- ordered Zr₀.₅Ti₀.₅Se₂ (C2/m): MACE-MPA-0 (machine-learned potential) cell volume per atom 26.2 Å³/atom [expt.: Zr0.5Ti0.5Se2 (P2/m): volume = 23.13 Å³/atom (diffraction)]
- Zn₂BeSe₂Te (P3m1), +2.25% biaxial strain parallel to (101̄0): HSE theoretical energy band gap 1.35 eV
- Pd₂UGe₂ (I4/mmm): rVV10 (remark: not the ground state) formation energy -0.43 eV atom⁻¹
- NbZr₂HfS₈ (C222): GFN1-xTB (tight binding) cell volume per atom 22.3 Å³/atom